{"formula": "In2ScGaAl4N8", "sg": "Cm", "xc": "PET-OMAD-S+D3(BJ) (machine-learned potential)", "E_f [eV atom⁻¹]": -1.0}
{"formula": "GaAl4P5", "sg": "I-4", "xc": "SevenNet-l3i5+D3(BJ) (machine-learned potential)", "E_f [eV atom⁻¹]": -0.6}
{"formula": "ordered Sn0.25Si0.25Ge0.5", "sg": "I-42d, no. 122", "xc": "PET-OMat-S (machine-learned potential)", "E_f [eV atom⁻¹]": 0.0}
{"formula": "WMo3TeS4Se3", "sg": "Pm", "xc": "PET-OMAD-S (machine-learned potential)", "remark": "doubtful: it includes the strain energy of another functional's geometry", "E_f [eV atom⁻¹]": -0.8}
{"formula": "caesium silver indium chloride double perovskite", "xc": "PBEsol", "E_f [eV atom⁻¹]": -1.5}
{"formula": "A15 Ta3Sn", "xc": "WC", "remark": "doubtful: it includes the strain energy of another functional's geometry", "E_f [eV atom⁻¹]": -0.1}
{"formula": "Sn2Ge3Se2TeS2", "sg": "Cm, no. 8", "xc": "PBEsol", "E_f [eV atom⁻¹]": -0.3}
{"formula": "WHf3Se8", "sg": "Pmm2, no. 25", "xc": "PBE+D3(BJ)", "E_f [eV atom⁻¹]": -0.9}
{"formula": "Cd3HgZn4Se8", "sg": "R3m, no. 160", "xc": "PBE", "E_f [eV atom⁻¹]": -0.6}
{"formula": "SrPd3Pt2", "sg": "Cmmm, no. 65", "xc": "PBEsol", "E_f [eV atom⁻¹]": -0.4}
{"formula": "indium(II) telluride", "sg": "Fm-3m, no. 225", "xc": "PBE", "E_f [eV atom⁻¹]": -0.3, "experiment": "InTe (I4/mcm): formation enthalpy -17.2 kcal/mol (298 K)"}
{"formula": "Sc3AlIn2N6", "sg": "C2/m, no. 12", "xc": "vdW-DF2", "E_f [eV atom⁻¹]": -1.2}
{"formula": "manganese monoantimonide", "sg": "P6_3/mmc, no. 194", "xc": "PET-OMat-S (machine-learned potential)", "E_f [eV atom⁻¹]": 0.0, "experiment": "formation enthalpy -27.2 kJ/mol (hexagonal, 298 K)"}
{"formula": "Si3SnGe2", "sg": "Cm, no. 8", "xc": "PET-OMat-S (machine-learned potential)", "E_f [eV atom⁻¹]": 0.1}
{"formula": "CuGaPCl", "sg": "I2_12_12_1, no. 24", "xc": "SevenNet-l3i5+D3(BJ) (machine-learned potential)", "E_f [eV atom⁻¹]": -0.3}
{"formula": "Ti3Nb3Al2C4", "sg": "P3m1, no. 156", "xc": "PET-OMAD-S (machine-learned potential)", "E_f [eV atom⁻¹]": -0.7}
{"formula": "α-quartz germanium oxide", "sg": "P3_121, no. 152", "xc": "PW91", "remark": "doubtful: it includes the strain energy of another functional's geometry", "E_f [eV atom⁻¹]": -1.6, "experiment": "formation enthalpy -551 kJ/mol (hexagonal, 298 K)"}
{"formula": "Zn4Hf3ZrO12", "sg": "R3, no. 146", "xc": "PBEsol", "E_f [eV atom⁻¹]": -2.7}
{"formula": "ScAgP2S6", "sg": "P-31c", "xc": "r2SCAN", "remark": "doubtful: it includes the strain energy of another functional's geometry", "E_f [eV atom⁻¹]": -0.8}
{"formula": "Ti3CrN4", "sg": "C2/m, no. 12", "xc": "optB88-vdW", "remark": "doubtful: it includes the strain energy of another functional's geometry", "E_f [eV atom⁻¹]": -1.8}
{"formula": "GeBiSbTe4", "sg": "R3m, no. 160", "case": "atomically thin sheet, 1-layer-thick film", "xc": "LDA", "E_f [eV atom⁻¹]": -0.1}
{"formula": "CaZnO2", "sg": "Cmmm, no. 65", "xc": "PBEsol", "E_f [eV atom⁻¹]": -2.1}
{"formula": "MnP-type platinum monosilicide", "xc": "PET-OMAD-S (machine-learned potential)", "E_f [eV atom⁻¹]": -0.7, "experiment": "formation enthalpy -120 kJ/mol (298.15 K)"}
{"formula": "NbMnGe", "sg": "P-62m, no. 189", "xc": "PBE", "remark": "doubtful: it includes the strain energy of another functional's geometry", "E_f [eV atom⁻¹]": -0.2}